DFT results

Compound  Space group  Case  Theory  Remark  Result  observed
Au$_2$TaSe  R-3m  -  rVV10  -  N(E) within ~0.2 eV of E$_F$ 0.612 states/eV per atom; average v$_F$ 3.906 10⁵ m/s  -
Pd3InSn2  P6/mmm  on the lattice of Ni3InSn2  WC  -  N(E) within ~0.2 eV of E$_F$ 0.257 states/eV per atom  -
TaTi2Se6  C2/m  -3.6% biaxial strain in the (001) plane, other dimensions held  rVV10  -  N(E) within ~0.2 eV of E$_F$ 0.434 states/eV per atom; strain energy E$_s$ 19.99 meV/atom; avg. in-plane stress (+ = tension) -4.241 GPa  -
NbIrSi  P-62m  constrained to the MoIrSi lattice  WC  -  N(E) within ~0.2 eV of E$_F$ 0.949 states/eV per atom  -
VPt  P4/nmm  on the lattice of VNi  r²SCAN  -  N(E) within ~0.2 eV of E$_F$ 0.679 states/eV per atom; average v$_F$ 3.803 10⁵ m/s  -
Nb$_2$Au$_3$  I4/mmm  -  r2SCAN-L  -  N(E) within ~0.2 eV of E$_F$ 0.717 states/eV per atom  -
Li$_2$CaAsP  I4mm  constrained to the Li$_2$BaAsP lattice  GGA-PBEsol  -  N(E) within ~0.2 eV of E$_F$ 0.160 states/eV per atom  -
Fe3Sn2  R-3m  -3% biaxial strain in the (0001) plane  GGA-PBEsol  -  N(E) within ~0.2 eV of E$_F$ 0.628 states/eV per atom; near-E$_F$ spin polarization 3.72 %; largest local magnetic moment (spin contribution) 1.993 μB; avg. in-plane stress (+ = tension) -11.00 GPa  unstrained Fe3Sn2 (R-3m): ordered moment = 2.1 μB (single crystal, for Fe, 5 K, saturation magnetization per Fe)
ScPt$_3$Ge  P4mm  -  PBEsol+U  -  N(E) within ~0.2 eV of E$_F$ 0.367 states/eV per atom  -
CoIr$_2$In$_3$  P-3m1  constrained to the CoNi$_2$In$_3$ lattice  MS1  -  N(E) within ~0.2 eV of E$_F$ 0.352 states/eV per atom; near-E$_F$ spin polarization 35.81 %; largest local magnetic moment (spin contribution) 1.466 μB  -
MnCo2Ge  Fm-3m  -  r2SCAN-L  -  N(E) within ~0.2 eV of E$_F$ 0.328 states/eV per atom; average v$_F$ 5.049 10⁵ m/s; near-E$_F$ spin polarization 94.25 %; largest local magnetic moment (spin contribution) 3.135 μB  ordered moment = 3.25 μB (for Mn, XMCD)
FePt6Zn  P4/mmm  -  GGA-PBEsol  -  N(E) within ~0.2 eV of E$_F$ 0.814 states/eV per atom; near-E$_F$ spin polarization 2.33 %; largest local magnetic moment (spin contribution) 3.160 μB; atomic orbital magnetic moment (most magnetic element) 0.033 μB  -
RhCuZn4  C2/m  -  BEEF-vdW  -  N(E) within ~0.2 eV of E$_F$ 0.357 states/eV per atom  -
Ti4Ru5Al  P4/mmm  -  r²SCAN  -  N(E) within ~0.2 eV of E$_F$ 0.241 states/eV per atom  -
D023 Pd$_3$In  -  uniaxial strain ∥ [001]: +1.5%  HSE  doubtful: the average over energy may be far from the value at the Fermi level itself, and can even change the other way  N(E) within ~0.2 eV of E$_F$ 0.146 states/eV per atom  -
Zr$_2$IrPd$_3$Si$_4$  P-4m2  -  r²SCAN  -  N(E) within ~0.2 eV of E$_F$ 0.237 states/eV per atom  -
WPd$_2$Pt  I4/mmm  (001)-plane biaxial strain: +4.5%  MS-B86bl  -  N(E) within ~0.2 eV of E$_F$ 0.751 states/eV per atom; average v$_F$ 3.744 10⁵ m/s  -
Cr$_2$Co  Fd-3m  -  PBEsol+SOC  -  N(E) within ~0.2 eV of E$_F$ 1.075 states/eV per atom  -
CaLaAuCd  F-43m  -  r²SCAN  -  N(E) within ~0.2 eV of E$_F$ 0.693 states/eV per atom; average v$_F$ 4.553 10⁵ m/s; polycrystalline shear modulus in the Voigt-Reuss-Hill approximation 19.90 GPa; Young's modulus (Voigt–Reuss–Hill average) 53.16 GPa; elastic constant C$_{11}$ 76.74 GPa; elastic constant C$_{12}$ 42.61 GPa  -
VCu  P4/mmm  -  r²SCAN  -  N(E) within ~0.2 eV of E$_F$ 1.176 states/eV per atom; average v$_F$ 3.824 10⁵ m/s  -
Hf$_6$NiGa$_2$  P-62m  uniaxial strain ∥ [0001]: -1.5%  DFT-LDA  -  N(E) within ~0.2 eV of E$_F$ 1.045 states/eV per atom  -
Au2Cu  Cmcm  -  GGA-PBEsol  -  N(E) within ~0.2 eV of E$_F$ 0.276 states/eV per atom  -
Hf$_2$MnIr$_2$NiAl$_2$  P-4m2  -  r²SCAN  -  N(E) within ~0.2 eV of E$_F$ 0.445 states/eV per atom; polycrystalline shear modulus in the Voigt-Reuss-Hill approximation 87.69 GPa; Young's modulus (Voigt–Reuss–Hill average) 230.4 GPa; elastic constant C$_{11}$ 338.2 GPa; elastic constant C$_{12}$ 118.2 GPa; elastic constant C$_{13}$ 163.2 GPa  -
ZrV2N  Cmmm  at 10 GPa  MGGAC  -  N(E) within ~0.2 eV of E$_F$ 0.814 states/eV per atom; average v$_F$ 2.341 10⁵ m/s  -